Calculated properties

- HMnNiO3 in Cmc21, #36: r2SCAN, with HSE06's ε∞ static k value 9.2
- β-zinc molybdenum oxide: r2SCAN static k value 19.8 [lab value: ZnMoO4 (P-1): static permittivity = 8.67 (ceramic, microwave frequency)]
- Bi2O5Sr2 in P21/m, #11: r2SCANh static k value 9.1
- yttrium chromate(V) (YCrO4) in I41/a, #88: r2SCAN+U, with HSE06's ε∞ static k value 16.0
- CaLa2O6Sn in R-3, #148: r2SCANh static k value 27.0
- BiSbSe2Te in R3m, #160: r2SCAN+rVV10 static k value 113.2 [lab value: BiSbSe2Te (alloy, R-3m): static permittivity = 200 (in the basal plane, Drude-Lorentz fit of far-infrared reflectivity)]
- scheelite-type BaWO4 in I41/a: r2SCAN0 static k value 8.3 [lab value: static permittivity = 8.1 (scheelite, ceramic, microwave frequency)]
- GeSe4Zn2 in I-4, #82: r2SCAN static k value 10.2
- clinoenstatite (MgSiO3) in P21/c: r2SCAN static k value 6.9 [lab value: static permittivity = 6 (clinoenstatite)]
- ordered Mg0.25Zn0.75O in Cm, #8: r2SCAN static k value 8.1
- Cu2O14Sr9Zn4 in C2/m, #12: r2SCAN static k value 12.5
- Hf3O8Sn in P1, #1: r2SCAN static k value 18.0 [lab value: Hf3O8Sn (alloy, Pbcn): static permittivity = 13 (dielectric measurement)]
- LiMgGaF6 in P42nm: r2SCAN0 static k value 5.8
- As2O9Zn4 in P21/c, #14: r2SCANh static k value 10.6
- Mg3NiO4 in Pm-3m, #221: r2SCAN, with HSE06's ε∞ static k value 9.9
- O5Ti2V in C2/c, #15: r2SCAN+U, with PBEsol+U's ε∞ static k value 34.6
- Sr2GeO4 in I4/mmm: HSE06 static k value 16.5
- Ca2TiWO6 in P21/c: r2SCAN+U+rVV10, with HSE06's ε∞ static k value 30.3
- B4O11Sc2Sr2 in P-1, #2: r2SCAN0 static k value 10.2
- Ga(IO3)3 in P63: r2SCAN static k value 8.1
- Al6O11Sr2 in Pnnm, #58: r2SCAN0 static k value 10.3
- La2O9W2 in P-1, #2: r2SCANh static k value 23.6
- Ca6O8Ti in Fm-3m, #225: r2SCANh static k value 14.6
- AcSiSe3 in P21/c: r2SCAN+D4 static k value 12.5